With r2SCAN+rVV10, we obtain for LiC6Br (space group P-6m2) a calculated band gap of 0.1 eV.
Calculations on Ni$_3$SnP$_2$ (space group Cmc2$_1$) with r²SCAN yield a calculated band gap of 0.0 eV.
With r²SCAN, we obtain for Cs2Fe2O3F2 (space group R-3c) a calculated band gap of 2.7 eV.
Calculations on Ca2EuSbO6 (space group R3) with r²SCAN yield a calculated band gap of 0.7 eV.
With vdW-DF-cx, we obtain for TlTa2Se4 (space group P3m1) a calculated band gap of 0.0 eV.
Calculations on Bi$_4$Te$_3$Se$_3$ (space group R$\bar{3}$m) with r2SCAN+rVV10 yield a calculated band gap of 0.8 eV.
Calculations on NiMnF$_4$ (space group P2$_1$/c) with r2SCAN+U yield a calculated band gap of 3.2 eV.
With HSE, we obtain for Rb2PaTaSe6 (space group P63/mmc) a calculated band gap of 0.0 eV.
With HSE, we obtain for Tl2O3 (space group P21) a calculated band gap of 0.2 eV. In the lab, Tl2O3 (Ia-3) shows a band gap of 1.4 eV (degenerate n-type).
With HSE, we obtain for NaCoSi$_2$O$_6$ (space group C2/c) a calculated band gap of 4.0 eV.
With TASK, we obtain for tetragonal LiYO$_2$ a calculated band gap of 6.4 eV.
With DD-r2SCANH with spin-orbit coupling, we obtain for Tl$_2$PdF$_6$ (space group Fm$\bar{3}$m) a calculated band gap of 4.7 eV.
With r2SCAN+U, we obtain for Li$_3$V$_4$O$_8$ (space group C2/m) a calculated band gap of 1.0 eV.
With DD-r2SCANH with spin-orbit coupling, we obtain for elpasolite Cs$_2$NaLuF$_6$ a calculated band gap of 12.3 eV.
Calculations on Rb$_2$Be$_3$(CN$_2$)$_4$ (space group C2) with DD-RSH-CAM with spin-orbit coupling yield a calculated band gap of 6.8 eV.
With GGA-PBE, we obtain for Tb$_2$PtGe$_2$ (space group C2/m) (remark: 4f levels left out) a calculated band gap of 0.0 eV.
With r²SCAN, we obtain for HoCu2Au4 (space group I4/mmm, no. 139) (remark: 4f levels left out) a calculated band gap of 0.0 eV.
With GGA-PBE, we obtain for RbIO3 (space group R3m) a calculated band gap of 2.9 eV. Experimentally, RbIO3 (R3m) has a band gap of 4.0 eV (powder).
Calculations on K3AuO2 (space group Pnnm) with HSE yield a calculated band gap of 3.2 eV.
Calculations on Nb$_3$I$_7$ (space group P$\bar{1}$) with HSE yield a calculated band gap of 0.8 eV.
Calculations on RuBr$_2$Cl$_2$ (space group Cmmm) with r2SCAN+rVV10 yield a calculated band gap of 0.7 eV.
Calculations on LiB$_3$O$_5$ (space group Cm) with r2SCANh yield a calculated band gap of 5.8 eV. In the lab, LiB3O5 (Pna21) shows a band gap of 7.75 eV (298 K, direct).
Calculations on LiCa$_2$FeN$_2$ (space group P4$_2$/mnm) with r²SCAN yield a calculated band gap of 1.1 eV.
Calculations on Pb2ZnTeO6 (space group R-3) with HSE yield a calculated band gap of 2.8 eV.